Calculated properties

At the r2SCAN+SOC level, CsRb2BiF6 in R3 (+0.5% biaxial strain in the (0001) plane) shows an E(ε) − E(0) of 0.170 meV per atom and an average in-plane stress (σxx + σyy)/2 (tensile > 0) of 0.245 GPa.

At the LDA level, AlZn2CuS4 in I-42m shows a formation energy per atom of -0.92 eV per atom.

At the HSE06 level, WMo3S12 in P1 (remark: doubtful: it relaxed to a cell whose proportions differ from the given one's by over 8%) shows a theoretical minimum vertical band gap of 1.895 eV and a hole effective mass mh* harmonically averaged over directions of 1.978 m0.

According to LAK, Si2CGe in P6_3mc has a formation energy per atom of 0.44 eV per atom.

At the PBEsol level, β-MoB in Cmcm shows a V/N of 10.2 Å³ per atom. When MoB (I41/amd) is measured, the volume is 10.23 Å³/atom (diffraction).

At the PBEsol level, Pt4Mo in I4/m (-1% (001) biaxial strain) shows an average DOS within approximately ±0.2 eV of the Fermi level of 0.899 states/eV per atom, an E(ε) − E(0) of 3.908 meV per atom and an average in-plane stress (σxx + σyy)/2 (tensile > 0) of -4.263 GPa.

According to G0W0+BSE, SbF3 in Ama2 (at 2 GPa) (remark: doubtful: the step to a band edge, which was taken from another method's bands, may not hold here) has a lowest optically allowed excitonic transition energy of 5.999 eV.

At the Stillinger-Weber (force field) level, Hg8SeTe7 in P-42m shows a Voigt–Reuss–Hill shear modulus of 14.82 GPa, a polycrystalline Young's modulus (Hill) of 39.90 GPa, a c11 of 58.10 GPa, a c12 of 35.96 GPa, a c13 of 35.97 GPa and a c33 of 58.03 GPa.

At the PET-OMat-S (machine-learned potential) level, Ti3HfN4 in Pm-3m shows a V/N of 10.2 Å³ per atom.

According to PET-MAD-S 1.6+D3(BJ) (machine-learned potential), Al3GaN4 in Amm2 (under uniaxial strain of +2% in the [100] direction) has a V/N of 10.7 Å³ per atom.

At the r2SCAN+SOC level, Ag2CuSc in P4mm shows a theoretical VBM–CBM gap of 0.00 eV.

At the PET-OMat-S (machine-learned potential) level, RuSn2 in I4/mcm (+1.6% biaxial strain in the (100) plane) shows an E(ε) − E(0) of 6.676 meV per atom and an average in-plane stress (σxx + σyy)/2 (tensile > 0) of 3.182 GPa.

At the MGGAC level, Hg2CdSe2Te in Imm2 shows an electron band mass of 0.07 m0.

At the PBEsol level, RhLaLi2O4 in P2/m shows a theoretical VBM–CBM gap of 1.09 eV.

At the SevenNet-l3i5 (machine-learned potential) level, Cd4SSe2Te in P4/mmm (remark: without LO-TO splitting) shows a maximum zone-center phonon frequency (no LO-TO splitting) of 242 cm⁻¹.

According to LDA, Ga2PSb in P3m1 (under uniaxial strain of +1% in the [1-100] direction) has an average DOS within approximately ±0.2 eV of the Fermi level of 0.057 states/eV per atom.

At the PET-OMat-S (machine-learned potential) level, GaAgPt2 in P4/mmm shows a lowest ω_opt(Γ) (< 0 if imaginary) of 63.03 cm⁻¹.

According to HSE06, LuCsS2 in R-3m has a V/N of 28.0 Å³ per atom.

At the r2SCAN level, alpha-Ti in P6_3/mmc shows a V/N of 17.3 Å³ per atom. As measured, it has a volume of 17.66 Å³/atom (diffraction).

According to r2SCAN, Ga2PdPtTi2 in P-6m2 has an average DOS within approximately ±0.2 eV of the Fermi level of 0.590 states/eV per atom.

At the PBEsol level, CaGeTe2 in Pm shows a theoretical VBM–CBM gap of 0.89 eV.

At the PBEsol level, AgBSe2 in C2/m (remark: without LO-TO splitting) shows a maximum zone-center phonon frequency (no LO-TO splitting) of 995 cm⁻¹.

At the PET-MAD-S 1.6 (machine-learned potential) level, Cu6Mg2B in Fm-3m shows a formation energy per atom of 0.01 eV per atom.

At the HSE06 level, Sr2MgAg in P4mm shows a lowest ω_opt(Γ) (< 0 if imaginary) of 59.05 cm⁻¹.